Computed values

When RhCo₃Ag₂ (P1, #1) is calculated with PBEsol, the density of states within about 0.4 eV of the Fermi level is 0.960 states/eV per atom, the spin polarisation near the Fermi level is -50.25 % and the largest spin moment on one atom is 1.806 μB.
We ran r2SCAN on substitutional Y on the In site in In₂S₃ (indium sulfide) (R3̄c, #167) (doped with 6.25% yttrium) and found that its calculated widest gap near the Fermi level is 1.184 eV and its calculated gap between filled and empty levels is 1.184 eV. Experimentally, undoped In2S3 (beta, tetragonal, I41/amd) has a band gap of 2.0 eV (single crystal, optical absorption).
When substitutional Sn on the Al site (site 3 of 4) in Ti₃Al₇ (P1̄, #2) (site fraction 1/21) is calculated with r²SCAN+SOC (remark: doubtful: it includes the strain energy of another functional's geometry), the substitution energy is 0.84 eV.
We ran HSE06 on a (110)-oriented BaSr₄Ca₈ surface (C2/m, #12) (t_film = 10.3 Å) and found that its density of states within about 0.2 eV of the Fermi level is 1.069 states/eV per atom.
When LiB₆C (Amm2, #38) is calculated with PET-MAD-S 1.6 (machine-learned potential), the shear modulus (Hill average) is 163.5 GPa, the Young's modulus (Hill average) is 371.3 GPa, the Poisson's ratio (Hill average) is 0.135, the longitudinal speed of sound in a polycrystal is 12.86 km/s, the transverse speed of sound in a polycrystal is 8.351 km/s and the elastic Debye temperature is 1398 K.
We ran r²SCAN+D3(BJ) on a sheet of CuRuBr6 (C2/m) (2 layers) (remark: doubtful) and found that its net moment is 0.38 μB per atom.
We ran MACE-MPA-0 (machine-learned potential) on Ti₃InS₆ (R3̄, #148) and found that its lowest optical phonon at the zone centre (negative if imaginary) is 55.92 cm⁻¹.
We ran optB88-vdW on neutral Zr on the Cu site in Zr₃PdCu₂Al₃ (P31m, #157) (27-atom simulation cell) and found that its density of states within about 0.4 eV of the Fermi level is 0.630 states/eV per atom.
When a neutral Pd vacancy defect (site 2 of 5) in MnPd₁₄Cu (P4/mmm, #123) (32-atom simulation cell, with respect to the elemental phases) is calculated with r²SCAN+rVV10, the defect formation energy is 1.28 eV.
We ran HSE06 on a (110)-oriented CaMgAgGa surface (F4̄3m, #216) (t_film = 4.9 Å) and found that its work function is 3.05 eV.
When neutral Ir on the Ti site in TiTaIr₂ (P4/mmm, #123) (32-atom simulation cell, with respect to the elemental phases) is calculated with LDA (remark: doubtful: it includes the strain energy of another functional's geometry), the defect formation energy is 0.48 eV.
We ran HSE06 on a slab cut parallel to the (101) plane of Hf₂Ni₂Ga (~12 Å thick, indexed on the ordered crystal's axes, outermost Ni replaced by Pt) and found that its calculated band gap is 0.00 eV.